When Hg3Zn3Se5Te in P3m1, no. 156 is calculated with DFT (LDA), the formation energy from the elements is -0.32 eV atom⁻¹. We ran DFT (LDA) on hcp Sc in P63/mmc and found that its cell volume per atom is 22.5 A^3/atom. Measurements on it find a volume of 24.81 Å³/atom (diffraction).